Simulation summary

We ran r2SCAN+rVV10 on monoclinic PtWSe4 [Cm, No. 8] and found that its volume is 21.9 Å³ per atom.

We ran r2SCAN meta-GGA on orthorhombic LiAg2VO4 [Cmce, No. 64] and found that its volume is 13.0 Å³ per atom.

We ran r2SCAN+rVV10 on trigonal CdCo3S4 [P3m1, No. 156] and found that its volume is 19.5 Å³ per atom.

When trigonal Co2B6O9ClF2(NO3) [P3, No. 143] is calculated with r2SCAN+U+rVV10, the volume is 10.4 Å³ per atom.

We ran r2SCAN meta-GGA on Pt4Ge [P4/nmm] and found that its volume is 16.1 Å³ per atom.

When W2NiCu [P1] is calculated with r2SCAN meta-GGA, the volume is 13.4 Å³ per atom.

We ran r2SCAN meta-GGA on orthorhombic SrCO3 (strontium carbonate) [Cmcm, No. 63] and found that its volume is 17.1 Å³ per atom. Measurements on SrCO3 (Pnma) find a volume of 12.95 Å³/atom (diffraction).

We ran r2SCAN+U on Ac2Mo2O7 [I41/a] and found that its volume is 14.4 Å³ per atom.

When monoclinic ZrSn2Se6 [C2/m, No. 12] is calculated with r2SCAN+rVV10, the volume is 26.3 Å³ per atom.

When hexagonal Cr2Mo2Te5 [P63/mmc, No. 194] is calculated with r2SCAN+rVV10, the volume is 26.1 Å³ per atom.

We ran r2SCAN meta-GGA on monoclinic Zr10CdZn9Sn5 [Cm, No. 8] (spin-unpolarized) and found that its volume is 19.3 Å³ per atom.

When cubic Lu2MoN4 [Fd-3m, No. 227] (spin-unpolarized) is calculated with r2SCAN meta-GGA, the volume is 13.3 Å³ per atom.

When tetragonal Mo25Te8 [I4/m, No. 87] (spin-unpolarized) is calculated with r2SCAN+rVV10, the volume is 19.6 Å³ per atom.

When BaYCuO3 [Pnma] is calculated with r2SCAN meta-GGA, the volume is 17.5 Å³ per atom.

When ScIn5O4 [P-3m1] is calculated with r2SCAN meta-GGA, the volume is 17.8 Å³ per atom.

We ran r2SCAN+rVV10 on CsZnSb [P63/mmc] and found that its volume is 35.6 Å³ per atom.

When sillimanite (Al2SiO5) [Pnma, No. 62] is calculated with r2SCAN meta-GGA, the volume is 10.4 Å³ per atom. As measured, Al2SiO5 (Pnma) has a volume of 10.35 Å³/atom (diffraction).

We ran r2SCAN meta-GGA on orthorhombic Mn8Si [Fmm2, No. 42] and found that its volume is 13.5 Å³ per atom.

We ran r2SCANh on Y2O2(O2) [P21/c] and found that its volume is 12.1 Å³ per atom.

We ran r2SCAN meta-GGA on Cs3TeO4I [P3m1] and found that its volume is 34.3 Å³ per atom.

When Sr3Cu2Tc3O10 [P-1] is calculated with r2SCAN+U, the volume is 12.2 Å³ per atom.

When MgZn3S4 [C2] is calculated with DFT (PBEsol), the volume is 17.4 Å³ per atom.

When tetragonal NiUO4 [I41md, No. 109] is calculated with r2SCAN+U, the volume is 12.8 Å³ per atom.

When 1T'-phase tungsten disulphide [P21/m, No. 11] is calculated with r2SCAN+rVV10, the volume is 18.6 Å³ per atom. As measured, WS2 (R3m) has a volume of 17.74 Å³/atom (diffraction).

When orthorhombic CaPbO3 (calcium metaplumbate) [Pnma, No. 62] is calculated with r2SCAN meta-GGA, the volume is 13.7 Å³ per atom.

We ran r2SCAN+rVV10 on rhombohedral Y3RuSb4 [R-3m, No. 166] (spin-unpolarized) and found that its volume is 25.9 Å³ per atom.

When ZrGeTe3 [Fdd2] is calculated with r2SCAN+rVV10, the volume is 30.6 Å³ per atom.

When orthorhombic La2MoO5 [Pnma, No. 62] is calculated with r2SCAN meta-GGA, the volume is 16.0 Å³ per atom.

We ran r2SCAN meta-GGA on ZrB3 [Pmma] and found that its volume is 9.6 Å³ per atom.

When trigonal In5BiSe [P3, No. 143] is calculated with r2SCAN+rVV10, the volume is 28.6 Å³ per atom.

We ran r2SCAN+rVV10 on trigonal MgAuInS2 [P3, No. 143] and found that its volume is 20.1 Å³ per atom.

When orthorhombic ScInN [Pmmn, No. 59] is calculated with r2SCAN meta-GGA, the volume is 16.4 Å³ per atom.